MgMnInS4 [Imma]
functional: r²SCAN
average volume per atom: 21.0 Å³ per atom

SnZnIrRh [F-43m]
functional: r²SCAN
average volume per atom: 15.1 Å³ per atom

SnAuP2 [C2/m]
functional: r²SCAN
average volume per atom: 20.9 Å³ per atom

Al2FeTa3C [Fd-3m]
functional: r²SCAN
average volume per atom: 13.8 Å³ per atom

InYCs2I6 [Fm-3m]
functional: r2SCAN+rVV10
average volume per atom: 48.7 Å³ per atom

Sn3PtIr2La3 [P-62m]
functional: r²SCAN
average volume per atom: 23.3 Å³ per atom

CeLa3K3S8 [R-3m]
functional: r2SCAN+rVV10
average volume per atom: 30.1 Å³ per atom

TmHoCs2O4 [P-3m1]
functional: r²SCAN
average volume per atom: 18.0 Å³ per atom

InMgHo [P-62m]
functional: r²SCAN
average volume per atom: 24.9 Å³ per atom

Ir2Rh7La3 [R-3m]
functional: r²SCAN
average volume per atom: 18.2 Å³ per atom

AlPd2Zr2 [C2/c]
functional: r²SCAN
average volume per atom: 18.1 Å³ per atom

TiCu3O4 [C2/m]
functional: r2SCAN+U
average volume per atom: 11.9 Å³ per atom

Sc4GeCl6 [Pbam]
functional: r2SCAN+rVV10
average volume per atom: 25.5 Å³ per atom

SrCa4Zn5 [P4/mmm]
functional: r²SCAN
average volume per atom: 25.3 Å³ per atom

Sn3Rh9Y3B2 [P-62m]
functional: r²SCAN
average volume per atom: 15.8 Å³ per atom

Y2Ta2C3 [C2/m]
functional: r²SCAN
average volume per atom: 15.6 Å³ per atom

SrMg3Br8 [R-3m]
functional: r2SCAN+rVV10
average volume per atom: 29.2 Å³ per atom

ThCr2Si2-type Co2TlS2
functional: r²SCAN
average volume per atom: 18.8 Å³ per atom
measured: volume 18.13 Å³/atom (diffraction)

rhombohedral Mo6EuS8
functional: r²SCAN
average volume per atom: 18.9 Å³ per atom
measured: volume 18.62 Å³/atom (112 K, diffraction)

CoCs2At4 [P21/m]
functional: r2SCAN+rVV10
average volume per atom: 47.6 Å³ per atom

Ca2ZnRuO6 [C2/m]
functional: r²SCAN
average volume per atom: 11.5 Å³ per atom

KH3Se2O8 [P21/c]
functional: r²SCAN
average volume per atom: 13.7 Å³ per atom

AlLaTe3 [Pnma]
functional: r2SCAN+rVV10
average volume per atom: 30.0 Å³ per atom

InK6S4 [P63mc]
functional: r2SCAN+rVV10
average volume per atom: 30.8 Å³ per atom

HgLi2O2 [I4/mmm]
functional: r²SCAN
average volume per atom: 11.6 Å³ per atom

TiSc2O5 [Pnma]
functional: r²SCAN
average volume per atom: 11.1 Å³ per atom

Sn3AuCa3 [C2/m]
functional: r²SCAN
average volume per atom: 27.6 Å³ per atom

RhGaAl [I4mm]
functional: r²SCAN
average volume per atom: 14.0 Å³ per atom

Ni3CoGe2 [P-1]
functional: r²SCAN
average volume per atom: 12.0 Å³ per atom

Zn10LaBa [Pmmm]
functional: r²SCAN
average volume per atom: 18.7 Å³ per atom

Nb2VSb [Ama2]
functional: r²SCAN
average volume per atom: 17.3 Å³ per atom

OsTh2Si3 [Fmmm]
functional: r²SCAN
average volume per atom: 20.7 Å³ per atom